Calculated properties

We ran r2SCAN on orthorhombic TaCoIrNi [Pmmm] and found that its V/N is 13.0 A^3/atom.
We ran HISS on fluorite-type palladium dihydride and found that its V/N is 7.1 A^3/atom.
We ran PBEsol on rhombohedral Cd7Se5Te2 [R3m] and found that its V/N is 29.9 A^3/atom.
We ran r2SCAN+rVV10 on monoclinic Zr3HfSe2Te6 [P2/m] and found that its V/N is 30.0 A^3/atom.
We ran SevenNet-l3i5+D3(BJ) (machine-learned potential) on cubic Cd4Ga6O12S [I-43m] and found that its V/N is 16.4 A^3/atom.
We ran HSE06 on orthorhombic TaPtGe [Pnma] and found that its V/N is 15.9 A^3/atom.
When tetragonal Ba2VO4 [I4/mmm] is calculated with r2SCAN, the V/N is 15.2 A^3/atom.
We ran PET-OMat-S (machine-learned potential) on Bi2YInO6 [Pc] (+1.2% biaxial strain in the (001) plane) and found that its V/N is 15.3 A^3/atom.
When orthorhombic Ti2Pt3 [Immm] is calculated with PBEsol, the V/N is 15.0 A^3/atom.
We ran MACE-MPA-0 (machine-learned potential) on monoclinic CuPdTi2 [Pm] and found that its V/N is 15.0 A^3/atom.
When orthorhombic VNiSi [Pnma] (uniaxial strain ε = +2.4% along [001]) is calculated with PBEsol, the V/N is 12.0 A^3/atom.
We ran LDA on carbon dioxide-III [Cmce] (at 6 gigapascals) and found that its V/N is 9.8 A^3/atom. Experimentally, CO2 (Pa-3) at ambient pressure has a volume of 14.82 Å³/atom (150 K, diffraction).
We ran PBEsol on orthorhombic PbCdSe2 [Pmc21] and found that its V/N is 31.7 A^3/atom.
When tetragonal Sc3Cu4 [I4/mmm] is calculated with HSE06, the V/N is 16.7 A^3/atom.
We ran r2SCAN on orthorhombic Ti2Ag3 [Cmcm] and found that its V/N is 17.0 A^3/atom.
When C3H3P7S3 [P-1] is calculated with HSE06+D3(BJ), the V/N is 15.6 A^3/atom.